Simulation summary

[DFT-PBE] MnFeTe2 (P-3m1), (11-20) surface, 4.1 Å film (remark: doubtful): mean density of states in a window of roughly ±0.2 eV centred on EF = 1.159 states/eV per atom
[DFT (r2SCAN)] hexagonal Na3Bi (0001) (P63/mmc), d_slab = 4.8 Å: conduction band minimum below the vacuum level = 2.2 eV
[hybrid DFT (HSE06)] brookite TiO2 (010) (Pbca), d_slab = 13.8 Å: theoretical direct band gap = 3.800 eV [observed: bulk TiO2 (brookite, Pbca): band gap = 3.1 eV]
[DFT (LDA)] Bi2O2Se (I4/mmm), (101) surface, 3.7 Å film: specific surface energy = 0.5 J/m^2
[PET-OMAD-S (machine-learned potential)] BaAl4 (100) (I4/mmm), d_slab = 6.8 Å: specific surface energy = 0.8 J/m^2
[DFT-PBE] LiAg3 (Fm-3m): volume = 17 Å³/atom
[DFT (r2SCAN)] ilmenite-type NaNbO3: volume = 13 Å³/atom [observed: volume = 12.83 Å³/atom (diffraction)]
[revTPSS] Hf2Ni8As3P (Amm2) (remark: doubtful: it includes the strain energy of another functional's geometry): enthalpy of formation = -0.6 eV/atom
[DFT-PBE] Ga4P3N (P-43m) (remark: doubtful): mean density of states in a window of roughly ±0.4 eV centred on EF = 0.041 states/eV per atom
[DFT (r2SCAN)] Sc2InGaN4 (Pmm2): theoretical electronic band gap = 2.0 eV
[WC] CaSnPb2 (P4/mmm), Sr substituting for Ca, 25% Sr: mean density of states in a window of roughly ±0.4 eV centred on EF = 0.431 states/eV per atom
[HSEsol] InGaAlAs3 (Imm2): theoretical electronic band gap = 1.2 eV
[HSE06@PBE] Zn2SiO4-II: theoretical max. energy gap near EF = 4.479 eV, theoretical occupied-unoccupied gap = 4.479 eV [observed: Zn2SiO4 (willemite, R-3): band gap = 5.4 eV]
[MACE-MPA-0 (machine-learned potential)] 1T-TiSe2 (P-3m1), neutral O interstitial, 27-atom cell, Ti-rich (remark: doubtful: it includes the strain energy of another functional's geometry): E_form = -1.0 eV
[DFT-PBEsol] Hf4SeS3Te4, ultrathin sheet (remark: doubtful: it includes the strain energy of another functional's geometry): enthalpy of formation = -1.1 eV/atom
[DFT-PBEsol] KICl2 (P21/c), neutral Cl-on-I antisite (3-fold site), 32-atom cell: theoretical max. energy gap near EF = 2.105 eV, theoretical occupied-unoccupied gap = 2.105 eV
[DFT-PBEsol] MgCdIn4O8 (F-43m), neutral magnesium on the indium site, 28 atoms/cell: average displacement of first-nearest-neighbor atoms away from the defect site = -0.045 Å, maximum host-atom displacement = 0.071 Å
[LAK] shandite-type Rh3Pb2Se2, neutral rhodium on the lead site (6-fold site), relative to the pure elements, supercell of 28 atoms (remark: doubtful: it includes the strain energy of another functional's geometry): E_form = 1.8 eV
[vdW-DF-cx] TiSi3O8 (P2/m), neutral oxygen interstitial, relative to the pure elements, supercell of 48 atoms (remark: doubtful: it includes the strain energy of another functional's geometry): E_form = 2.6 eV
[DFT-PBEsol] defect stannite ZnIn2Se4 (101) (I-42m), d_slab = 10.2 Å: conduction band minimum below the vacuum level = 4.7 eV
[PW91] RbK2AuO (P4/mmm) (remark: doubtful: the cell and its end members may not have kept one structure): alloy formation enthalpy from the Pm-3m parent compounds K3AuO and Rb3AuO = 1.921 meV atom⁻¹
[DFT-PBE] TiCuAl4 (I-4m2), palladium-on-copper substitution, substituted fraction x = 1/4: mean density of states in a window of roughly ±0.4 eV centred on EF = 0.423 states/eV per atom
[HSE06@PBE] perovskite BaZrS3 (100), d_slab = 3.5 Å: E_vac − E_VBM = 5.4 eV
[LAK] ZrReSi (P31m), Sc substituting for Zr, 1 in 9: mean density of states in a window of roughly ±0.4 eV centred on EF = 0.301 states/eV per atom